Computed values

Formula  Space group  System  Functional  Remark  Calculated energy band gap [eV]  lab value
Sr3AsBi(100) surface  Pmmn  4.8 Å film  HSE06  -  0.32  -
MgGeSbAs  I2_12_12_1  -  mBEEF  -  0.79  -
Ti3MnPd4(110) surface  P4/mmm  8.7 Å film  HSE06  -  0.00  -
MgIrZn2(100) surface  I4/mmm  3.8 Å film  LDA  -  0.00  -
MgZnTe2(010) surface  Pna2_1  13.3 Å film  HISS  -  3.44  -
Ta5Mo4Pt(101) surface  P4/mmm  12.6 Å film  HSE06  -  0.00  -
Hf3TaS2Te6  P2/m  -  OFR2  -  0.00  -
URh2Ge2  P4/nmm  (100) surface, 6.2 Å film  HSE06  not the ground state  0.00  bulk URh2Ge2 (phase not stated): band gap 0 eV (a metal, no gap)
Cs2Sb2Al2O7  P-3m1  (10-10) surface, 9.9 Å film  HSE06  -  2.08  -
SrZnF4  I4_1/a  -  HSE06  -  7.44  -
CuSn4(101) surface  P4/nbm  4.3 Å film  HSEsol  -  0.00  -
LaY2Sc3O9  Cm  -  GW (G0W0@r2SCAN)  -  5.10  -
PdAuBi4(010) surface  P2_1/c  13.6 Å film  HSE06  -  0.00  -
Pb3Sn3S2Se4  P-3m1  -  HSE06  -  0.18  -
MnGe (manganese monogermanide)  P6/mmm  (10-10) face, 7.2 Å film  HSE06  -  0.00  bulk MnGe (P213): band gap 0 eV (a metal, no gap)
Ti2FeIn  P-1  -  HSE06  -  0.00  -
La3Pt4Ge2(010) surface  C2/m  8.6 Å film  HSE06  -  0.00  -
SrZn3(11-20) surface  R-3m  6.5 Å film  r2SCAN+SOC  -  0.00  -
Na2CN2 (disodium cyanamide)  C2/m  (010) face, 9.9 Å film  HSE06  -  3.85  -
Co5Pt6Ni  Immm  (001) surface, 11.3 Å film  r²SCAN  -  0.00  -
Pd3Te  -  (110) slab, about 14 Å thick, with Zr for the outermost Pd  HSEsol  -  0.00  -
Ta2Ru3IrAl2(110) surface  P4mm  8.7 Å film  HISS  -  0.00  -
MgLaPd2Ge2  -  (10-10) film, about 8 Å thick (on the ordered crystal's own axes), with Ag for the outermost Pd  HSE06  -  0.00  -
SiP (silicon phosphide)  R3m  2D sheet, 4 layers  r2SCAN+D3(BJ)  -  0.71  bulk SiP (Cmc21): band gap 1.71 eV